Computed values

* ordered Hf$_{0.25}$Ti$_{0.75}$ (space group P6/mmm, hexagonal): r2SCAN meta-GGA V/N 18.7 Å3/atom
* V$_2$SiO$_5$ (space group I4$_1$/amd, tetragonal): the RPA on the bulk modulus (on r²SCAN's orbitals) RPA bulk modulus 196 GPa
* MnCoAl$_2$ (space group I4/mmm, tetragonal): r2SCAN meta-GGA shear modulus G 84 GPa, Young's modulus 209 GPa
* Hf2Co17 (space group R-3m): r2SCAN meta-GGA r2SCAN saturation magnetization μ_0M_s 1.41 T, magnetocrystalline anisotropy field from self-consistent r2SCAN calculations 0.9 T, theoretical limit of the maximum energy product (self-consistent r2SCAN) 398 kJ/m³, magnetic hardness parameter κ (self-consistent r2SCAN) 0.56
* Fe$_2$Co$_3$Ga (space group P-3m1, trigonal): r2SCAN meta-GGA ρ$_{calc}$ 8.69 g cm⁻³, signed distance to the hull of all other phases (positive above) 5 meV atom⁻¹, cohesive energy 4.62 eV/atom, D(E$_F$) 0.19 per eV per atom
* Co$_5$Al$_4$Si (space group P4/mmm, tetragonal): r2SCAN meta-GGA ferromagnetic stabilization energy at fixed geometry 5.9 meV per magnetic atom, change in ferromagnetic stabilization energy per 1% increase in volume -1.20 meV per magnetic atom, ferromagnetic moment size normalised to that in the antiparallel configuration 0.73, volume change on going from antiparallel to parallel spin order -0.35 %
* Ca2SbF (space group Pmmn): AFQMC on the volume (with the RPA's size correction) bulk modulus from auxiliary-field quantum Monte Carlo 47.9 GPa, equilibrium volume V$_0$ from auxiliary-field QMC 25.27 Å3/atom, relative AFQMC correction to the equilibrium volume -0.3 %
* GdScO3 (space group Pnma): r2SCAN meta-GGA V/N 12.5 Å3/atom; vs experiment: volume = 12.47 Å³/atom (diffraction)
* FeTiSbO$_6$ (space group P4$_2$nm, tetragonal), (110)-oriented surface: r²SCAN+U IP 7.65 eV
* chalcopyrite MgSiAs$_2$ (space group I-42d, tetragonal): evGW0 from r²SCAN lowest direct quasiparticle bandgap at the evGW₀ level 2.18 eV; vs experiment: band gap = 1.83 eV
* LuFe$_2$ (space group P6$_3$/mmc, hexagonal): r2SCAN meta-GGA total magnetic moment per atom 1.28 μB/atom; vs experiment: LuFe2 (Fd-3m): saturation moment per atom = 0.95 μB (lower end of the range 2.85-3.00 quoted from two earlier measurements)
* Cr$_3$Se$_8$ (space group R-3, rhombohedral): r2SCAN meta-GGA r2SCAN saturation magnetization μ_0M_s 0.41 T, magnetocrystalline anisotropy field from self-consistent r2SCAN calculations 4.0 T, theoretical limit of the maximum energy product (self-consistent r2SCAN) 33 kJ/m³, magnetic hardness parameter κ (self-consistent r2SCAN) 2.21
* Ca3PBr3 (space group Pm-3m): r²SCAN+rVV10 shear modulus G 28 GPa, Young's modulus 68 GPa
* BaGaH$_5$ (space group Pmn2$_1$, orthorhombic): r2SCAN meta-GGA ρ$_{calc}$ 3.59 g cm⁻³, signed distance to the hull of all other phases (positive above) -4 meV atom⁻¹, cohesive energy 2.70 eV/atom
* Na$_3$ZrF$_7$ (space group Cm, monoclinic), no spin: r2SCAN meta-GGA ρ$_{calc}$ 3.24 g cm⁻³, cohesive energy 4.88 eV/atom
* InSiS3 (space group P1): r2SCAN meta-GGA total magnetic moment per atom 0.00 μB/atom
* Ba$_2$ZnTeO$_6$ (space group Fm-3m, cubic): derived from AFQMC on cohesion (with the RPA's size correction) correlation contribution to E$_{coh}$ 2.15 eV/atom
* BiMnVO$_5$ (space group P-1, triclinic): PBEsol+DMFT at 600 K magnetic-ion PDOS normalized to the total DOS at the poorer DMFT gap edge (0 when the gap is absent or determined by a wide band) 1 %
* Cu2MgGeTe4 (space group I-42m), (001) surface: r2SCAN meta-GGA E$_{surf}$ 0.32 J/m²
* ErAlO$_3$ perovskite: a photovoltaic cell's simulation (drift-diffusion, with HSE06's gap and AMSET on r²SCAN's bands) optical-to-electrical conversion efficiency under 450 nm laser irradiation 0.00 %
* ZrNiZn$_4$ (space group Pmma, orthorhombic), (212)-oriented surface, no spin: r2SCAN meta-GGA E$_{surf}$ 1.68 J/m²
* SmGa$_2$ (space group P6/mmm, hexagonal), (10-11)-oriented surface: r2SCAN meta-GGA E$_{surf}$ 1.13 J/m²
* Ti$_{10}$Ga$_3$Sb$_3$ (space group Fmm2, orthorhombic), u: 4.1, double counting: fixed, bands: r2scan, kelvin: 600: r²SCAN+DMFT at 600 K with U = 4.1 eV and a fixed double counting magnetic-ion PDOS normalized to the total DOS at the poorer DMFT gap edge (0 when the gap is absent or determined by a wide band) 0.00 %
* MgInAlTe$_4$ (space group I-4, tetragonal): G0W0@r²SCAN (with r²SCAN's spin-orbit coupling added) computed minimum direct band gap (G0W0+SOC) 2.51 eV, computed energy of the minimum direct gap above E$_g$ in G₀W₀ with SO coupling 0.15 eV